Simulation summary

PBEsol gives lanthanum scandate in P6$_3$/mmc, #194 an atomic volume of 14.8 A^3/atom. Experimentally, LaScO3 (Pnma) has a volume of 13.31 Å³/atom (diffraction).
HSE06 gives cobalt diboride in P6$_3$/mmc, #194 a lowest zone-center optical phonon frequency (negative if imaginary) of 262.5 cm-1.
PBEsol gives FrRbNa$_2$OBr$_2$ in I4mm, #107 (remark: doubtful) a hole eff. mass (directional harmonic avg.) of 1.692 m0.
WC gives Cd4Hg2S3TeSe2 in Cm (-2.4% biaxial strain in the (001) plane) a computed band gap of 0.00 eV.
PBEsol predicts that Si$_2$SeS$_3$ in C2, #5 has a longitudinal wave speed c$_L$ in a polycrystal of 4.213 km s⁻¹, a transverse wave speed c$_T$ in a polycrystalline solid of 2.540 km s⁻¹ and a Debye temperature from elastic constants of 295.6 K.
v2-sregTM gives Mg$_6$GeO$_8$ in Fm-3m, #225 (at 6 GPa) a computed band gap of 4.87 eV.
r2SCAN gives intermetallic BaCaMg in I4mm, #107 (+2% biaxial strain in the (110) plane, other dimensions held) a lowest zone-center optical phonon frequency (negative if imaginary) of 81.36 cm-1.
OFR2 predicts that MoSi$_4$C$_5$ in P3m1, #156 has an atomic volume of 10.9 A^3/atom.
PBEsol predicts that the magnesium cadmium mercury selenide MgCd$_2$HgSe$_4$ in Pmm2, #25 has an atomic volume of 27.8 A^3/atom.
MACE-MPA-0+D3(BJ) (machine-learned potential) gives Sb4SSe3Te2 in R3m a Voigt–Reuss–Hill shear modulus of 17.83 GPa, a polycrystalline Young's modulus (Hill) of 46.59 GPa, a stiffness matrix element C11 of 70.46 GPa, a stiffness matrix element C12 of 27.46 GPa, a stiffness matrix element C13 of 30.07 GPa and a stiffness matrix element C33 of 49.30 GPa.
HSE06 predicts that CaHgZn2Te4 in I-4 has an E$_{form}$ of -0.73 eV/atom.
r2SCAN+D3(BJ) predicts that palladium dioxide in R-3m, #166 has an E$_{form}$ of -0.43 eV/atom.
r2SCAN predicts that the indium gallium aluminum phosphide InGa$_2$Al$_2$P$_5$ in I-4m2, #119 has a crystallographic density D$_x$ of 3.592 g/cm^3, a nearest-neighbor distance averaged over all atoms of 2.389 Å, a length of lattice vector a of 3.923 Å, a unit-cell edge length c of 27.83 Å and a mean P-site bond distance (CN = 4) of 2.406 Å.
LDA gives intermetallic Ti$_3$Al$_5$ in Pmm2, #25 an atomic volume of 15.7 A^3/atom.
MACE-MPA-0 (machine-learned potential) gives Ba$_2$LuPO$_6$ in Fm-3m, #225 a bulk modulus K of 146 GPa.
LDA predicts that intermetallic TiAg$_2$In in F-43m, #216 has an atomic volume of 16.9 A^3/atom.